First-principles data

| crystal | space group | system | observed | functional | result |
|---|---|---|---|---|---|
| cubic BaS | Fm3̄m | on the lattice of SrS | - | DFT-PBE | Poisson's ratio (Hill average) 0.344 |
| half-Heusler LiPZn | - | - | - | DFT-PBEsol | Poisson's ratio (Hill average) 0.190; longitudinal speed of sound in a polycrystal 6.184 km/s; transverse speed of sound in a polycrystal 3.827 km/s; elastic Debye temperature 506.9 K |
| B1 FRb | - | - | Poisson's ratio = 0.299 (rock salt, 295 K, Hill average of single-crystal constants, ultrasonic pulse), longitudinal speed of sound = 3.42 km/s (rock salt, polycrystal), transverse speed of sound = 1.82 km/s (rock salt, polycrystal), Debye temperature = 224 K (from elastic constants) | SCAN | Poisson's ratio (Hill average) 0.303; longitudinal speed of sound in a polycrystal 3.633 km/s; transverse speed of sound in a polycrystal 1.930 km/s; elastic Debye temperature 228.9 K |
| cubic CdTe | - | -1.5% uniaxial strain along [001] | unstrained CdTe (F-43m): Debye temperature = 160 K (calorimetric, limit T to 0 K); unstrained CdTe (zincblende, F-43m): Poisson's ratio = 0.41, longitudinal speed of sound = 3.35 km/s, transverse speed of sound = 1.7 km/s (300 K) | DFT-PBEsol | Poisson's ratio (Hill average) 0.351; longitudinal speed of sound in a polycrystal 3.238 km/s; transverse speed of sound in a polycrystal 1.552 km/s; elastic Debye temperature 160.0 K |
| zinc-blende CdSe | F-43m | at 1 GPa | CdSe (P63mc) at ambient pressure: Poisson's ratio = 0.37, longitudinal speed of sound = 3.68 km/s (polycrystal, 295 K, ultrasonic pulse-echo), transverse speed of sound = 1.622 km/s (polycrystal, 295 K, ultrasonic pulse-echo), Debye temperature = 181 K | DFT-PBEsol | Poisson's ratio (Hill average) 0.381; longitudinal speed of sound in a polycrystal 3.644 km/s; transverse speed of sound in a polycrystal 1.600 km/s; elastic Debye temperature 177.9 K |
| B1 ClLi | - | - | Poisson's ratio = 0.248 (rock salt, 295 K, Hill average of single-crystal constants, ultrasonic pulse), longitudinal speed of sound = 5.256 km/s (rock salt, 295 K, Hill average of measured single-crystal constants, ultrasonic pulse), transverse speed of sound = 3.108 km/s (rock salt, 300 K, Hill average of single-crystal constants, ultrasonic pulse), Debye temperature = 422 K (calorimetric, limit T to 0 K) | DFT-PBEsol | Poisson's ratio (Hill average) 0.224; longitudinal speed of sound in a polycrystal 5.562 km/s; transverse speed of sound in a polycrystal 3.316 km/s; elastic Debye temperature 431.8 K |
| orthorhombic TaW₃ | Cmmm | - | - | DFT (r2SCAN) | Poisson's ratio (Hill average) 0.306; longitudinal speed of sound in a polycrystal 4.963 km/s; transverse speed of sound in a polycrystal 2.623 km/s; elastic Debye temperature 344.0 K |
| Cs2PtI6 | Fm-3m | - | - | DFT (r2SCAN) | Poisson's ratio (Hill average) 0.264; longitudinal speed of sound in a polycrystal 1.856 km/s; transverse speed of sound in a polycrystal 1.051 km/s; elastic Debye temperature 99.30 K |
| cubic BN | F4̄3m | - | Poisson's ratio = 0.15 (cubic), Vickers hardness = 5000 kgf/mm² (cubic), longitudinal speed of sound = 16420 m/s (zinc blende, average calculated from measured elastic moduli), transverse speed of sound = 11200 m/s, or 11.2 km/s (zinc blende, orientational average, inelastic X-ray scattering), Debye temperature = 1700 K (zincblende, derived from infrared spectrum, infrared spectroscopy) | DFT-PBEsol | Poisson's ratio (Hill average) 0.122; Vickers hardness (empirical estimate) 58.87 GPa; longitudinal speed of sound in a polycrystal 16.06 km/s; transverse speed of sound in a polycrystal 10.54 km/s; elastic Debye temperature 1905 K |
| CsCl-type AgLi | Pm3̄m | - | - | DFT-PBEsol | Poisson's ratio (Hill average) 0.365 |
| rock salt NSc | - | - | Debye temperature = 721 K | PET-OMAD-S (machine-learned potential) | Poisson's ratio (Hill average) 0.170; longitudinal speed of sound in a polycrystal 9.634 km/s; transverse speed of sound in a polycrystal 6.075 km/s; elastic Debye temperature 891.4 K |
| cubic CNb | - | - | Poisson's ratio = 0.22 (cubic, 293 K), Debye temperature = 742 K (from elastic constants, per gram-atom of alloy) | DFT-PBEsol | Poisson's ratio (Hill average) 0.236; longitudinal speed of sound in a polycrystal 8.675 km/s; transverse speed of sound in a polycrystal 5.102 km/s; elastic Debye temperature 757.1 K |
| cubic OZn | F4̄3m | - | OZn (P63mc): Poisson's ratio = 0.345 (isotropic average of measured elastic constants), transverse speed of sound = 2.945 km/s (300 K); OZn (hexagonal, point group 6mm, P63mc): longitudinal speed of sound = 6400 m/s (single crystal, extensional mode); OZn (wurtzite, P63mc): Debye temperature = 400 K (300 K) | DFT-PBEsol | Poisson's ratio (Hill average) 0.377; longitudinal speed of sound in a polycrystal 5.874 km/s; transverse speed of sound in a polycrystal 2.610 km/s; elastic Debye temperature 384.7 K |
| zinc blende AlP | - | - | Debye temperature = 687 K (300 K) | PET-OMAD-S (machine-learned potential) | Poisson's ratio (Hill average) 0.279; longitudinal speed of sound in a polycrystal 7.711 km/s; transverse speed of sound in a polycrystal 4.267 km/s; elastic Debye temperature 517.4 K |
| CsCl-type CsBr | Pm-3m | - | Poisson's ratio = 0.263 (298 K, adiabatic, Hill average of single-crystal elastic constants, ultrasonic), longitudinal speed of sound = 2.491 km/s (CsCl type, single crystal, 286 K, Hill average of single-crystal constants, ultrasonic pulse), transverse speed of sound = 1.408 km/s (CsCl type, single crystal, 298 K, Hill average of single-crystal constants, ultrasonic pulse), Debye temperature = 151 K (CsCl type, 298 K) | DFT-PBEsol | Poisson's ratio (Hill average) 0.250; longitudinal speed of sound in a polycrystal 2.490 km/s; transverse speed of sound in a polycrystal 1.437 km/s; elastic Debye temperature 140.9 K |
| PtAg3 | Pmmm | - | - | DFT-PBEsol | Poisson's ratio (Hill average) 0.368; longitudinal speed of sound in a polycrystal 3.986 km/s; transverse speed of sound in a polycrystal 1.824 km/s; elastic Debye temperature 242.3 K |
| cubic Fe₂InV | Fm3̄m | - | - | DFT-PBEsol | Poisson's ratio (Hill average) 0.319; longitudinal speed of sound in a polycrystal 6.085 km/s; transverse speed of sound in a polycrystal 3.139 km/s; elastic Debye temperature 448.0 K |
| antifluorite Mg2Sn | Fm-3m | - | Debye temperature = 340 K (from elastic constants, from measured elastic constants) | PET-OMAD-S (machine-learned potential) | Poisson's ratio (Hill average) 0.292; longitudinal speed of sound in a polycrystal 4.533 km/s; transverse speed of sound in a polycrystal 2.455 km/s; elastic Debye temperature 277.2 K |
| pyrite-type As₂Pt | - | - | Debye temperature = 325 K (approximate) | DFT-PBEsol | Poisson's ratio (Hill average) 0.255; longitudinal speed of sound in a polycrystal 5.120 km/s; transverse speed of sound in a polycrystal 2.936 km/s; elastic Debye temperature 371.4 K |
| zinc blende SeZn | - | at 0.5 GPa | SeZn (F-43m) at ambient pressure: Poisson's ratio = 0.28 (polycrystal, CVD), longitudinal speed of sound = 4.58 km/s, transverse speed of sound = 2.46 km/s; SeZn (cubic, F-43m) at ambient pressure: Debye temperature = 273 K (300 K) | DFT-PBEsol | Poisson's ratio (Hill average) 0.316; longitudinal speed of sound in a polycrystal 4.435 km/s; transverse speed of sound in a polycrystal 2.303 km/s; elastic Debye temperature 273.2 K |
| fcc Ca | Fm-3m | - | Poisson's ratio = 0.31 (fcc, polycrystal, derived from measured elastic moduli), longitudinal speed of sound = 4180 m/s (α (Cu type, fcc)), transverse speed of sound = 2.49 km/s, Debye temperature = 230 K (fcc) | DFT-PBEsol | Poisson's ratio (Hill average) 0.300; longitudinal speed of sound in a polycrystal 4.213 km/s; transverse speed of sound in a polycrystal 2.253 km/s; elastic Debye temperature 218.0 K |
| zinc blende BrLi | - | - | BrLi (NaCl structure, Fm-3m): Poisson's ratio = 0.255 (polycrystal, 298 K, Voigt-Reuss-Hill average of single-crystal constants, from single-crystal elastic constants); BrLi (rock salt, Fm-3m): longitudinal speed of sound = 3.624 km/s (295 K, Hill average of single-crystal elastic constants, ultrasonic pulse), transverse speed of sound = 2.059 km/s (300 K, Hill average of single-crystal elastic constants, ultrasonic pulse), Debye temperature = 250.6 K (295 K, from elastic constants, Hill average of room-temperature elastic constants) | DFT-PBEsol | Poisson's ratio (Hill average) 0.367; longitudinal speed of sound in a polycrystal 3.151 km/s; transverse speed of sound in a polycrystal 1.446 km/s; elastic Debye temperature 167.1 K |
| TaNbCN | Pmm2 | - | - | DFT-PBEsol | Poisson's ratio (Hill average) 0.247; longitudinal speed of sound in a polycrystal 7.163 km/s; transverse speed of sound in a polycrystal 4.154 km/s; elastic Debye temperature 618.1 K |
| antifluorite Li₂Se | - | -0.8% uniaxial strain along [001] | - | DFT-PBEsol | Poisson's ratio (Hill average) 0.198; longitudinal speed of sound in a polycrystal 4.941 km/s; transverse speed of sound in a polycrystal 3.031 km/s; elastic Debye temperature 384.1 K |
| rock salt SSr | Fm3̄m | - | - | DFT-PBE | Poisson's ratio (Hill average) 0.228; longitudinal speed of sound in a polycrystal 5.073 km/s; transverse speed of sound in a polycrystal 3.013 km/s; elastic Debye temperature 327.6 K |
| B1 PbTe | - | - | Poisson's ratio = 0.27 (cubic, polycrystal, 293 K, isotropic average from single-crystal data), longitudinal speed of sound = 2910 m/s (300 K, ultrasonic pulse-echo), transverse speed of sound = 1610 m/s (300 K, ultrasonic pulse-echo), Debye temperature = 136 K (from elastic constants, ultrasonic wave velocity) | DFT (LDA) | Poisson's ratio (Hill average) 0.255; longitudinal speed of sound in a polycrystal 3.231 km/s; transverse speed of sound in a polycrystal 1.852 km/s; elastic Debye temperature 191.6 K |
| pyrite-type As₂Ni | - | - | - | DFT-PBEsol | Poisson's ratio (Hill average) 0.297; longitudinal speed of sound in a polycrystal 5.404 km/s; transverse speed of sound in a polycrystal 2.903 km/s; elastic Debye temperature 386.8 K |
| orthorhombic AgCuIn₂ | Pmm2 | - | - | DFT-PBEsol | Poisson's ratio (Hill average) 0.406; longitudinal speed of sound in a polycrystal 3.309 km/s; transverse speed of sound in a polycrystal 1.315 km/s; elastic Debye temperature 167.3 K |
| B1 MgSe | - | - | - | DFT-PBEsol | Poisson's ratio (Hill average) 0.221; longitudinal speed of sound in a polycrystal 5.424 km/s; transverse speed of sound in a polycrystal 3.246 km/s; elastic Debye temperature 392.8 K |
| NaCl-type IK | - | - | Poisson's ratio = 0.265 (298.15 K), longitudinal speed of sound = 2.496 km/s (NaCl structure, polycrystal, derived from elastic constants and density, VRH average), transverse speed of sound = 1.371 km/s (NaCl structure, polycrystal, derived from elastic constants and density, VRH average), Debye temperature = 131 K (NaCl structure, 298 K, from elastic constants) | DFT-PBEsol | Poisson's ratio (Hill average) 0.285; longitudinal speed of sound in a polycrystal 2.525 km/s; transverse speed of sound in a polycrystal 1.384 km/s; elastic Debye temperature 131.0 K |
| NaCl-type CsH | - | - | - | DFT-PBEsol | Poisson's ratio (Hill average) 0.205; longitudinal speed of sound in a polycrystal 2.366 km/s; transverse speed of sound in a polycrystal 1.441 km/s; elastic Debye temperature 151.4 K |
| CaF2 | Fm-3m | - | Poisson's ratio = 0.283 (298 K, adiabatic, Hill average of single-crystal elastic constants, ultrasonic), longitudinal speed of sound = 6.655 km/s (fluorite, 298 K, Hill average of single-crystal constants, pulse ultrasonic), transverse speed of sound = 3.664 km/s (fluorite, 298 K, Hill average of single-crystal constants, pulse ultrasonic), Debye temperature = 470 K (calorimetric, fit at T near theta/2) | DFT (LDA) | Poisson's ratio (Hill average) 0.298; longitudinal speed of sound in a polycrystal 6.934 km/s; transverse speed of sound in a polycrystal 3.720 km/s; elastic Debye temperature 531.6 K |